Task: estimate the PET-OMat-S (machine-learned potential) result for monoclinic Ti6CN5 (space group No. 12) (+3% biaxial strain in the (001) plane).
Answer: energy relative to the unstrained cell 28.21 meV/atom and mean in-plane stress, positive in tension 14.73 GPa

Q: What does PET-OMat-S (machine-learned potential) give for cubic PdAu7 (space group No. 225)?
A: The longitudinal speed of sound in a polycrystal is 3.015 km/s, the transverse speed of sound in a polycrystal is 0.908 km/s and the elastic Debye temperature is 118.5 K.

Q: What does DFT-PBE give for wurtzite MgTe (+1.2% biaxial strain in the (0001) plane)?
A: The energy relative to the unstrained cell is 1.645 meV/atom and the mean in-plane stress, positive in tension is 0.703 GPa.

Q: What does DFT-PBEsol give for tetragonal Sr2HfRuO6 (space group No. 123)?
A: The volume is 12.8 Å³ per atom.

Task: estimate the MACE-MPA-0 (machine-learned potential) result for monoclinic ScLaSi2O7 (space group No. 5) (remark: without LO-TO splitting).
Answer: highest zone-center phonon frequency 940 cm⁻¹

Task: estimate the SevenNet-l3i5 (machine-learned potential) result for rhombohedral AuFeMn2O6 (space group No. 146).
Answer: shear modulus (Hill average) 31.60 GPa, Young's modulus (Hill average) 88.59 GPa, elastic constant C11 204.7 GPa, elastic constant C12 131.5 GPa, elastic constant C13 116.0 GPa and elastic constant C33 217.9 GPa

Task: estimate the DFT-PBEsol result for hexagonal LuS (space group No. 194).
Answer: density 8.969 g/cm³, mean distance to the nearest neighbour 2.687 Å, lattice constant a 3.621 Å, lattice constant c 6.751 Å and shortest distance from Lu to another atom 2.687 Å

Task: estimate the DFT-PBE result for a 2D sheet of NbSe2 (+1.5% uniaxial strain in its plane, at right angles to a shortest lattice vector, other dimensions held).
Answer: density of states within about 0.2 eV of the Fermi level 0.923 states/eV per atom, energy relative to the unstrained cell 1.971 meV/atom and uniaxial stress, positive in tension 1.281 N/m

Task: estimate the HSEsol result for cubic Pb3SnO (space group No. 221).
Answer: calculated band gap 0.00 eV

Q: What does PET-OMat-S (machine-learned potential) give for YLaCo2Si2 (space group P4mm)?
A: The volume is 19.1 Å³ per atom.

Task: estimate the DFT-PBE result for monoclinic WMoO6 (space group No. 4) (remark: doubtful).
Answer: mean electron effective mass 0.50 electron masses

Task: estimate the DFT (LDA) result for protoenstatite (MgSiO3).
Answer: lattice constant a 9.209 Å, lattice constant b 8.620 Å, lattice constant c 5.281 Å, density 3.181 g/cm³, mean distance to the nearest neighbour 1.692 Å and shortest distance from Si to its first shell of neighbours 1.593 Å
Experiment gives it a = 9.349, b = 8.929, c = 5.361 Å (diffraction, on the paper's own axes) and a density of 3.1 g/cm³ (protoenstatite, 293 K).